formula  symmetry  system  theory  atomic volume [Å3/atom]  measured
TiRu2IrO8  P2/m  +1.6% uniaxial strain along [100]  vdW-DF2  11.5  -
3C-silver  -  -  SevenNet-0 (machine-learned potential)  18.1  volume = 16.87 Å³/atom (diffraction)
AlGaCO  R3m  -  r²SCAN  12.0  -
orthorhombic O<sub>3</sub>TeZr<sub>2</sub>  Pmm2  -  GGA-PBE  20.4  -
hexagonal CrSi<sub>2</sub> (chromium disilicide)  P6<sub>4</sub>22  +1.2% uniaxial strain along [0001]  GGA-PBE  12.0  unstrained CrSi2 (P6422): volume = 12.02 Å³/atom (diffraction)
rhombohedral AlGa<sub>3</sub>InP<sub>5</sub>  R3m  +1.5% biaxial strain in the (0001) plane  PET-OMat-S (machine-learned potential)  22.4  -
trigonal AsB<sub>3</sub>Ga<sub>3</sub>N<sub>5</sub>  P3m1  -0.8% biaxial strain in the (0001) plane  PBE+D3(BJ)  9.8  -
hexagonal Mo₃ReS₈  P6̄m2  -2.4% isotropic strain within the (0001) plane  r2SCAN+D3(BJ)  17.2  -
cubic Ag<sub>6</sub>Cl<sub>8</sub>Mg  Fm-3m  -  GFN1-xTB (tight binding)  22.2  -
KMnBi  P4/nmm  -  PET-OMat-S (machine-learned potential)  32.9  -
monoclinic GeS<sub>5</sub>Se<sub>3</sub>Sn<sub>3</sub>  Pm  -  PET-MAD-S 1.6+D3(BJ) (machine-learned potential)  23.2  -
tetragonal LaNi<sub>2</sub>Sn<sub>2</sub>  I4/mmm  -  rev-vdW-DF2  20.8  -
delta-tungsten mononitride  -  -  DFT-LDA  9.9  volume = 10.23 Å³/atom (diffraction)
hexagonal cadmium telluride  -  -  SCAN  34.6  CdTe (F-43m): volume = 34.01 Å³/atom (diffraction)
monoclinic ordered Hf<sub>0.8</sub>Ti<sub>0.2</sub>O<sub>2</sub>  C2/m  -  MACE-MPA-0 (machine-learned potential)  10.6  -
PbSiC2  P-4m2  -  r2SCAN+rVV10  13.9  -
Ga4N2PAs  P3m1  +1.5% uniaxial strain along [0001]  GGA-PBE  16.8  -
Cu2OS  R-3m  -  PET-OMat-S (machine-learned potential)  11.8  -
cubic SrH<sub>2</sub> (strontium hydride)  Fm-3m  -  SevenNet-l3i5 (machine-learned potential)  16.3  SrH2 (Pnma): volume = 14.93 Å³/atom (293 K, diffraction)
cubic zirconium nitride  -  -  SCAN  12.0  volume = 11.99 Å³/atom (diffraction)
tetragonal ordered HgSe<sub>0.5</sub>S<sub>0.5</sub>  P-4m2  -  SevenNet-l3i5 (machine-learned potential)  28.9  -
tetragonal N<sub>3</sub>Nb<sub>2</sub>Zr<sub>2</sub>  I4/mmm  +1.2% uniaxial strain along [110]  PET-OMat-S (machine-learned potential)  13.0  -
In4AlSb5  Imm2  at 1 GPa  PET-OMAD-S (machine-learned potential)  32.6  -
trigonal B<sub>4</sub>EuPt<sub>6</sub>  P-3m1  -  PBE+U  15.9  -
monoclinic rubidium tantalate  -  -  PET-OMAD-S (machine-learned potential)  16.5  volume = 16.53 Å³/atom (diffraction)
Fe2HgP2O8  Fddd  -  PBE+U  12.9  -
trigonal Mg<sub>2</sub>S<sub>3</sub>Te<sub>3</sub>Zn<sub>4</sub>  P3m1  -  PET-OMat-S (machine-learned potential)  25.9  -
hexagonal CNa<sub>6</sub>Te  P-6m2  -  GGA-PBE  25.9  -
orthorhombic B<sub>2</sub>CoFe<sub>2</sub>Mn  Cmm2  -  SevenNet-l3i5 (machine-learned potential)  8.9  -
TaMo2N3  P-6m2  -  r2SCAN+D3(BJ)-ATM  10.2  -
tetragonal AgGe<sub>2</sub>Y<sub>2</sub>  P4/mbm  -1% biaxial strain in the (100) plane  GGA-PBE  21.6  -
monoclinic Al<sub>8</sub>In<sub>2</sub>P<sub>5</sub>Sb<sub>5</sub>  Cm  +4.5% uniaxial strain along [010]  GGA-PBE  26.7  -